Calculated properties

Calculations on Sr2Pd4As3Pb [No. 115] with PBEsol yield an average volume per atom of 20.6 Å³ per atom. When SnNb3 (Pm-3n) is measured, the volume is 18.49 Å³/atom (diffraction). With r²SCAN, we obtain for A15 SnNb3 an average volume per atom of 18.7 Å³ per atom. Calculations on Al3Ag [No. 194] with PET-MAD-S 1.6 (machine-learned potential) yield an average volume per atom of 17.6 Å³ per atom. With r²SCAN+rVV10, we obtain for Ga4Al3N4P3 [No. 44] (+3% uniaxial strain parallel to [010]) an average volume per atom of 14.7 Å³ per atom. With r²SCAN, we obtain for SnInCu [No. 42] an average volume per atom of 21.4 Å³ per atom. Calculations on Zr6CuP2 [P-62m] with TM yield an average volume per atom of 18.6 Å³ per atom. With SevenNet-l3i5 (machine-learned potential), we obtain for Nb2Ti4Cu3 [P-3m1] an average volume per atom of 15.5 Å³ per atom. With HSE06, we obtain for Be2Si2P3As [No. 5] an average volume per atom of 17.1 Å³ per atom. Calculations on RuTiSrBaO6 [No. 216] with PET-OMat-S (machine-learned potential) yield an average volume per atom of 12.7 Å³ per atom. Calculations on AlNb2N [No. 194] (biaxial ε∥ = -2.4%, (10-10) plane) with r²SCAN yield an average volume per atom of 13.6 Å³ per atom. Calculations on CS2 [No. 136] with r²SCAN+D3(BJ) yield an average volume per atom of 26.9 Å³ per atom. With HSE06, we obtain for Ga3Al2N3As2 [No. 5] (biaxial ε∥ = +3%, (001) plane) an average volume per atom of 15.2 Å³ per atom. Calculations on CuPd3Pt2 [No. 123] (+1.6% uniaxial strain parallel to [100]) with PET-OMat-S (machine-learned potential) yield an average volume per atom of 14.8 Å³ per atom. With PET-MAD-S 1.6 (machine-learned potential), we obtain for Mg7BeS6Se2 [No. 156] an average volume per atom of 22.5 Å³ per atom. With PET-OMat-S (machine-learned potential), we obtain for GaNa3I4 [No. 139] (-1.5% uniaxial strain parallel to [110]) an average volume per atom of 35.3 Å³ per atom. Calculations on Al3Sc9N2 [No. 164] (biaxial ε∥ = +1.5%, (0001) plane) with PBEsol yield an average volume per atom of 18.5 Å³ per atom. With r²SCAN, we obtain for Zn2CoFeV8 [No. 139] (remark: doubtful) an average volume per atom of 13.2 Å³ per atom. With PBEsol, we obtain for CuV2 [No. 69] (biaxial ε∥ = +2.4%, (001) plane) an average volume per atom of 12.7 Å³ per atom. Calculations on AlMn4Hf3 [No. 166] with PBEsol yield an average volume per atom of 14.6 Å³ per atom. Calculations on V4Cr [R-3m] (-3% uniaxial strain along [0001]) with BEEF-vdW yield an average volume per atom of 13.0 Å³ per atom. Calculations on Cd3Au4Nb2 [No. 164] with PET-MAD-S 1.6 (machine-learned potential) yield an average volume per atom of 18.4 Å³ per atom. Calculations on Cu2GdP2 [No. 139] with PBEsol yield an average volume per atom of 15.2 Å³ per atom. Calculations on Ti3LiO6 [No. 8] with PBEsol yield an average volume per atom of 10.2 Å³ per atom. With HSE06, we obtain for LaSeH [P-6m2] an average volume per atom of 19.7 Å³ per atom.